DFT results

WC predicts that AuAg$_4$Al in Cmmm (remark: without LO-TO splitting) has a maximum zone-center phonon frequency (no LO-TO splitting) of 210 cm-1.

r2SCAN+D3(BJ) gives ZrSn$_3$Te$_8$ in P2/m a near-Fermi-level density of states (DOS, window half-width ≈ 0.4 eV) of 0.496 states/eV per atom.

DFT-HSE06 gives Ca$_5$AuZn$_4$ (1 1 0) in P4/mmm (5.1 Å slab) a near-Fermi-level density of states (DOS, window half-width ≈ 0.2 eV) of 0.459 states/eV per atom.

PET-OMat-S (machine-learned potential) predicts that Y$_3$PtIn$_5$ in P-62m has a second-order elastic constant C$_{44}$ of 54.75 GPa, a Poisson's ratio from the Hill-averaged bulk and shear moduli of 0.258, a polycrystalline longitudinal sound velocity of 3.917 km s⁻¹, a transverse sound velocity v$_t$ of the polycrystalline aggregate of 2.237 km s⁻¹ and a θ$_D$ from elastic constants of 255.0 K.

DFT-HSE06 gives Y$_3$Au$_2$Zn (1 1 0) in P4/mmm (12.6 Å slab) (remark: doubtful: it includes the strain energy of another functional's geometry) a surface energy γ of 1.07 J m-2.

DFT-r2SCAN predicts that lutetia (0001) in R-3c (4.9 Å slab) has an E$_{vac}$ − E$_{VBM}$ of 3.48 eV.

HLE17 gives CsAuS$_2$ in P4/mbm an electron band mass of 0.83 m_e.

SOGGA gives neutral tellurium on the indium site (6-fold site) in In$_2$Sb$_2$SeTe$_5$ in Cm (30 atoms per supercell) a near-Fermi-level density of states (DOS, window half-width ≈ 0.4 eV) of 0.279 states/eV per atom.

vdW-DF2 predicts that BaPdRhGe$_2$ in I-4m2 has a near-Fermi-level density of states (DOS, window half-width ≈ 0.4 eV) of 0.615 states/eV per atom.

PET-OMat-S+D3(BJ) (machine-learned potential) predicts that Ba$_2$LiAgHfS$_5$ in P-1 has a Hill shear modulus of 20.76 GPa, an E$_{VRH}$ of 54.37 GPa, a highest zone-center phonon frequency of the computed cell of 445.5 cm-1, a Poisson's ratio from the Hill-averaged bulk and shear moduli of 0.310, a polycrystalline longitudinal sound velocity of 3.807 km s⁻¹ and a transverse sound velocity v$_t$ of the polycrystalline aggregate of 1.999 km s⁻¹.

WC gives TiFePt$_2$ in I4/mmm a near-Fermi-level density of states (DOS, window half-width ≈ 0.2 eV) of 0.626 states/eV per atom, an average Fermi velocity of 4.046 10⁵ m/s, a near-E$_F$ spin polarization of -33.06 % and a highest spin magnetic moment among all atomic sites of 2.644 μB.

DFT-r2SCAN gives a neutral Zn vacancy in CuZnRhO4 in Imma (28-atom cell) a near-Fermi-level density of states (DOS, window half-width ≈ 0.4 eV) of 0.626 states/eV per atom.

DFT-PBEsol gives MgCo$_5$Ga$_4$ in P4/mmm a second-order elastic constant C$_{33}$ of 253.8 GPa, a second-order elastic constant C$_{44}$ of 118.1 GPa, a Poisson's ratio from the Hill-averaged bulk and shear moduli of 0.270, a polycrystalline longitudinal sound velocity of 5.906 km s⁻¹, a transverse sound velocity v$_t$ of the polycrystalline aggregate of 3.318 km s⁻¹ and a θ$_D$ from elastic constants of 483.0 K.

LAK gives a substitutional scandium impurity at the iridium site in rutile iridium dioxide (1 in every 8 substituted) (remark: doubtful: it includes the strain energy of another functional's geometry) a substitutional energy of -6.50 eV.

DFT-r2SCAN gives neutral platinum on the silicon site (9-fold site) in Pt$_2$NiSi$_4$ in R-3m (28 atoms per supercell) an average outward breathing displacement of the defect's nearest neighbours of 0.020 Å and a maximum host-atom displacement of 0.249 Å.

DFT-r2SCAN predicts that Rb$_2$SrSn$_2$Se$_4$ (1 0 0) in C2/m (7.9 Å slab) has an E$_{vac}$ − E$_{VBM}$ of 4.83 eV.

DFT-r2SCAN gives Heusler TiCu$_2$Al a formation energy of -0.34 eV/atom.

DFT-HSE06 predicts that γ-tellurium dioxide has a calculated maximum gap around the Fermi energy of 4.248 eV and a calculated E$_{LUMO}$ − E$_{HOMO}$ of 4.248 eV. In the lab, TeO2 (P41212) shows a band gap of 3.58 eV (powder, 295 K, diffuse reflectance).

DFT-r2SCAN gives a neutral indium monovacancy in Rh$_2$InP in Pmmn (32 atoms per supercell) a near-Fermi-level density of states (DOS, window half-width ≈ 0.4 eV) of 0.344 states/eV per atom.

vdW-DF3-opt2 gives Ta2O5 in Pmmn a calculated maximum gap around the Fermi energy of 2.447 eV and a calculated E$_{LUMO}$ − E$_{HOMO}$ of 2.447 eV. Experiment gives Ta2O5 (Amm2) a band gap of 4.0 eV (powder, diffuse reflectance).

PBEsol+DMFT gives Co2Pt3Ni in P-3 a maximum PM-phase persistent d-shell moment of 1.472 μB and a maximum equal-time d-shell moment of 1.866 μB.

r2SCAN+SOC gives Mg$_2$Pd$_9$Au in P4/mmm a near-Fermi-level density of states (DOS, window half-width ≈ 0.4 eV) of 0.812 states/eV per atom.

MACE-MPA-0+D3(BJ) (machine-learned potential) gives CaMg2Hg3O6 in C2/m a formation energy of -1.78 eV/atom.

PBE0 gives Be2MgZnGe4N8 in Pm (remark: doubtful: it includes the strain energy of another functional's geometry) an enthalpy of mixing ΔH$_{mix}$ from the Ama2 end members BeZnGe$_2$N$_4$ and BeMgGe$_2$N$_4$ of 0.095 meV per atom.

DFT-r2SCAN predicts that Co substituting for Fe (6-fold site) in Fe7Al4Ge6 in Im-3m (1 in 14) (remark: doubtful) has a near-Fermi-level density of states (DOS, window half-width ≈ 0.4 eV) of 0.407 states/eV per atom, a near-E$_F$ spin polarization of -50.71 %, a total magnetic moment per cell of 17.86 μB and a highest spin magnetic moment among all atomic sites of 1.901 μB.

vdW-DF3-opt1 gives a neutral Si-on-Ge antisite (site 3 of 3) in Ge3Si11 in Cm (28-atom cell, Si-rich) (remark: doubtful: it includes the strain energy of another functional's geometry) a formation energy E$_f$ of 0.01 eV.

DFT-PBEsol predicts that LaGaSe$_2$ (1 1 0) in Pmc2$_1$ (10.2 Å slab) has a calculated E$_{gap}$ of 0.74 eV.

DFT-PBEsol gives a neutral S vacancy (next to 4 Ca and 2 Sr) in Sr4CaS5 in I4/mmm (30-atom cell, from the pure elements) a formation energy E$_f$ of 4.77 eV.

DFT-HSE06 predicts that Ru$_2$CoCuAl$_2$ (1 1 0) in P4/mmm (4.1 Å slab) has a total magnetic moment per atom of 0.67 Bohr magnetons per atom.

DFT-PBEsol gives the (010) surface of MgMnZn6 in Amm2 (8.3 Å film) a mean nearest-neighbour distance of 2.516 Å, a z$_{max}$ − z$_{min}$ of the slab's atomic positions of 7.458 Å and a smallest interatomic separation of 2.453 Å.

DFT-PBEsol predicts that Y substituting for Ca in BaCaMn2O5 in P4/mmm (1 in 4) (remark: not the ground state) has a near-Fermi-level density of states (DOS, window half-width ≈ 0.4 eV) of 0.297 states/eV per atom, a near-E$_F$ spin polarization of 14.79 %, a total magnetic moment per cell of 30.83 μB and a highest spin magnetic moment among all atomic sites of 3.187 μB.

SOGGA gives a substitutional zinc impurity at the niobium site in Nb$_3$S$_4$ in P6$_3$/m (1 in every 12 substituted) a near-Fermi-level density of states (DOS, window half-width ≈ 0.4 eV) of 0.381 states/eV per atom.